Calculated properties

Ga$_2$Sn$_2$S$_5$ (Pna2$_1$, #33), at the r²SCAN equilibrium geometry | G₀W₀@HSE06 | theoretical band gap: 2.8 eV [observed: Ga2Sn2S5 (orthorhombic): band gap 2.02 eV]
PbFe12O19 (P63/mmc) | B3LYP | mean atomic volume: 11 Å^3/atom [observed: volume 10.44 Å³/atom (diffraction)]
β1-trinickel silicide | HSEsol | mean atomic volume: 10 Å^3/atom
sillenite-type Bi$_{12}$GeO$_{20}$ | HSE06 hybrid DFT | theoretical minimum vertical gap between the valence and conduction bands: 4.03 eV